## brannerite-type zinc metavanadate, -3.6% axial strain along [010] at fixed cross-section
LDA results
calculated smallest direct gap: 2.153 eV
measured: unstrained ZnV2O6 (C2/m): smallest direct gap = 2.6 eV (powder, diffuse reflectance)

## Zr2PbBaO6 (Pmm2), +3% axial strain along [001] at fixed cross-section
vdW-DF results
remark: doubtful
hole mass (harmonic mean over directions): 1.892 m_e

## SnSiO4 (I-4)
GGA-PBEsol results
remark: without LO-TO splitting
highest zone-center phonon frequency: 938 cm⁻¹

## Ta2AgLiO6 (R3)
GGA-PBE results
lattice constant a: 5.420 Å
lattice constant c: 14.00 Å
density: 8.010 g/cm³
mean distance to the nearest neighbour: 2.011 Å
shortest distance from Ta to its first shell of neighbours: 1.938 Å
longest distance from Ta to its first shell of neighbours: 2.089 Å

## Ti2TaNbSi4 (Pmmm)
vdW-DF-cx results
density of states within about 0.2 eV of the Fermi level: 0.455 states/eV per atom

## MoWTaP3 (Amm2)
revTPSS results
density of states within about 0.2 eV of the Fermi level: 0.432 states/eV per atom

## rock-salt tin antimonide (Fm-3m)
r²SCAN results
lattice constant a: 6.139 Å
density: 6.903 g/cm³
mean distance to the nearest neighbour: 3.070 Å
shortest distance from Sb to its first shell of neighbours: 3.070 Å
longest distance from Sb to its first shell of neighbours: 3.070 Å
measured: a = 6.13 Å (NaCl type), density = 6.94 g/cm³ (B1)

## TaNb3Se8 (P2/m), +0.75% uniaxial strain along [100]
MACE-MPA-0 (machine-learned potential) results
energy relative to the unstrained cell: 0.179 meV/atom
uniaxial stress, positive in tension: 0.319 GPa

## AlBiO3 (I4/mcm), keeping the InAlO3 lattice
GGA-PBE results
mean electron effective mass: 0.24 electron masses

## Fe3Al (triiron aluminide) (Fm-3m)
WC results
volume: 11.5 Å³ per atom

## NaCl-type silver monochloride, +1.5% axial strain along [110] at fixed cross-section
GFN1-xTB (tight binding) results
remark: doubtful
hole mass (harmonic mean over directions): 0.976 m_e

## Ni6BSi2 (P-62m), uniaxially strained by +1.6% along [0001]
PET-MAD-S 1.6 (machine-learned potential) results
volume: 10.1 Å³ per atom
measured: unstrained Ni6BSi2 (P-62m): volume = 10.38 Å³/atom (diffraction)

## PdAuAg2 (Pmm2)
EAM (force field) results
bulk modulus: 142 GPa

## Ge7Se6Te (C2/m)
GGA-PBEsol results
formation energy: -0.21 eV per atom

## InGa5N6 (P3m1), +0.5% equibiaxial strain in (0001)
r2SCAN+rVV10 results
hole mass (harmonic mean over directions): 0.597 m_e
energy relative to the unstrained cell: 0.737 meV/atom
mean in-plane stress, positive in tension: 1.958 GPa

## HfTiO4 (hafnium titanate) (Pc), -0.8% equibiaxial strain in (001)
r²SCAN results
calculated band gap: 3.36 eV
measured: HfTiO4 (orthorhombic, Pbcn): optical gap = 3.42 eV (film, as deposited, indirect allowed transition, XPS Hf:Ti 0.48:0.52, optical absorption)

## In3Ga5Se8, sheet
r2SCAN+D3(BJ) results
remark: doubtful
electron affinity: 3.60 eV

## Pb4TeSe3 (Pm-3m), -3.6% uniaxial strain along [111]
GGA-PBE results
volume: 31.4 Å³ per atom

## Pb4SeS3 (Pm-3m), +2.4% equibiaxial strain in (001)
GGA-PBE results
energy relative to the unstrained cell: 12.37 meV/atom
mean in-plane stress, positive in tension: 2.792 GPa

## CdP (Pbca), keeping the CdAs lattice
GGA-PBE results
calculated smallest direct gap: 0.354 eV

## CsCl-type CsBr (Pm-3m), at 1 GPa
PBE+D3(BJ) results
volume: 37.5 Å³ per atom

## HfZrO4 (hafnium zirconate) (I-42m)
MACE-MPA-0 (machine-learned potential) results
energy relative to the Pmmn order: -0.602 meV/atom

## Al5GaN3As3 (P3m1)
PET-OMat-S (machine-learned potential) results
elastic constant C44: 44.98 GPa
Poisson's ratio (Hill average): 0.290
Vickers hardness (empirical estimate): 6.814 GPa
longitudinal speed of sound in a polycrystal: 6.179 km/s
transverse speed of sound in a polycrystal: 3.359 km/s
elastic Debye temperature: 439.9 K

## HfAgGa2 (P4/mmm), -1.5% biaxial strain in the (001) plane
r²SCAN results
strain normal to the (001) plane: 1.361 %

## NiAs-type CrAs (P63/mmc)
LDA results
net magnetic moment: 1.12 μB per atom
measured: CrAs (zincblende, F-43m): saturation moment per atom = 1.5 μB (film, 300 K, epitaxial on GaAs(001), field in plane, SQUID magnetometry)

## BaMnSbBi (I4/mmm)
r²SCAN results
remark: doubtful: the gap is so narrow that the bands may be crossed or inverted
calculated band gap: 0.07 eV

## cubic perovskite strontium titanium oxide
GGA-PBEsol results
mean electronic relative permittivity: 6.378
long-wavelength refractive index (mean over directions): 2.526
birefringence (extraordinary less ordinary index): 0.000
measured: electronic permittivity = 6.1 (refractive index squared), refractive index = 2.409 (single crystal, at 589 nm); SrTiO3 (phase not stated): size of the birefringence = 0.001 (single crystal, 99% 18O-substituted, ferroelectric, approximate low-temperature maximum, zero field, rotating analyzer)

## SnCs2Br3I3 (R3m)
r²SCAN results
formation energy: -1.39 eV per atom

## GaCuI4 (I-4), +0.75% equibiaxial strain in (001)
GGA-PBE results
remark: doubtful
hole mass (harmonic mean over directions): 1.531 m_e

## AuNaBr2 (R-3m), at p = 2 GPa
WC results
remark: doubtful
hole mass (harmonic mean over directions): 0.923 m_e

## Sn2CuAgNi4 (R-3m), +0.75% equibiaxial strain in (10-10)
GGA-PBE results
strain normal to the (10-10) plane: -0.914 %

## WMoTe4 (C2/m), uniaxially strained by +2.4% along [010]
rev-vdW-DF2 results
remark: doubtful
mean electron effective mass: 0.52 electron masses